1. WCo4Al [F-43m]: HSE03 (remark: doubtful: the cell isn't fully relaxed) density of states within about 0.2 eV of the Fermi energy 0.666 states/eV per atom, spin polarization around the Fermi energy 24.36 %, maximum local spin moment 1.992 Bohr magnetons
2. orthorhombic ordered CaAl$_{1.5}$Ga$_{2.5}$ [Amm2, no. 38], +1% biaxial strain in the (010) plane: optPBE-vdW density of states within about 0.2 eV of the Fermi energy 0.239 states/eV per atom, strain energy 1.158 meV/atom, direction-averaged in-plane stress σ$_{ip}$ (positive for tension) 0.996 GPa
3. Si [Pm-3m], +0.75% biaxial strain in the (001) plane: GFN1-xTB (tight binding) density of states within about 0.2 eV of the Fermi energy 0.640 states/eV per atom, average electron speed at the Fermi level 8.053 10⁵ m/s, strain energy 1.405 meV/atom, direction-averaged in-plane stress σ$_{ip}$ (positive for tension) 1.728 GPa
4. rhombohedral TaMo$_2$N$_3$ [R32, no. 155]: optB88-vdW density of states within about 0.2 eV of the Fermi energy 0.525 states/eV per atom
5. hexagonal PtGe [P6$_3$/mmc, no. 194], on the lattice of ZrGe: PBEsol density of states within about 0.2 eV of the Fermi energy 0.496 states/eV per atom
6. Au5Zn3 [P4/mmm]: r2SCAN+D4 density of states within about 0.2 eV of the Fermi energy 0.226 states/eV per atom
7. hexagonal Ti$_4$Al$_3$ [P6/mmm, no. 191]: r2SCAN density of states within about 0.2 eV of the Fermi energy 0.532 states/eV per atom
8. Ta6V2Pd [Immm], +1.5% uniaxial strain along [010], other dimensions held: PBEsol density of states within about 0.2 eV of the Fermi energy 0.903 states/eV per atom, strain energy 3.526 meV/atom, tension-positive uniaxial stress 4.400 GPa
9. V3GaC [Pm-3m], on the lattice of Ti3GaC: r2SCAN+SOC density of states within about 0.2 eV of the Fermi energy 0.725 states/eV per atom, maximum local spin moment 1.458 Bohr magnetons, largest magnitude of the atomic orbital moment μ$_L$ 0.031 Bohr magnetons
10. CuAu-type NiPt, +1.2% biaxial strain in the (100) plane: PBEsol density of states within about 0.2 eV of the Fermi energy 1.552 states/eV per atom, average electron speed at the Fermi level 3.096 10⁵ m/s, spin polarization around the Fermi energy -45.49 %, maximum local spin moment 0.687 Bohr magnetons, strain energy 4.746 meV/atom, direction-averaged in-plane stress σ$_{ip}$ (positive for tension) 4.855 GPa; vs experiment: unstrained Ni0.5Pt0.5 (alloy, Fm-3m): ordered moment 0.28 μB (for Ni, magnetic diffuse neutron scattering)
11. monoclinic Au$_4$Ag$_2$Cd$_3$ [C2/m, no. 12], -0.8% biaxial strain in the (010) plane: HSE12s density of states within about 0.2 eV of the Fermi energy 0.245 states/eV per atom, strain energy 1.105 meV/atom, direction-averaged in-plane stress σ$_{ip}$ (positive for tension) -1.375 GPa
12. tetragonal Ti$_2$NiSi$_2$ [P4/mbm, no. 127]: HSE12+SOC density of states within about 0.2 eV of the Fermi energy 0.287 states/eV per atom
13. monoclinic Ta$_3$Ir$_2$PdGaAlIn [Pm, no. 6], -0.75% uniaxial strain along [001]: r2SCAN density of states within about 0.2 eV of the Fermi energy 0.436 states/eV per atom, strain energy 0.686 meV/atom, tension-positive uniaxial stress -1.698 GPa
14. trigonal TiRu$_2$MoN$_4$ [P$\bar{3}$m1, no. 164]: TASK density of states within about 0.2 eV of the Fermi energy 0.778 states/eV per atom
15. cubic AsSb [Fm$\bar{3}$m, no. 225]: HSE12s (remark: doubtful: the k-mesh, or the interpolation on it, may be too coarse) density of states within about 0.2 eV of the Fermi energy 0.198 states/eV per atom, average electron speed at the Fermi level 7.070 10⁵ m/s
16. PuSe2 [P4/nmm], +1.5% biaxial strain in the (001) plane: optB86b-vdW density of states within about 0.2 eV of the Fermi energy 1.967 states/eV per atom, spin polarization around the Fermi energy 91.86 %, maximum local spin moment 5.009 Bohr magnetons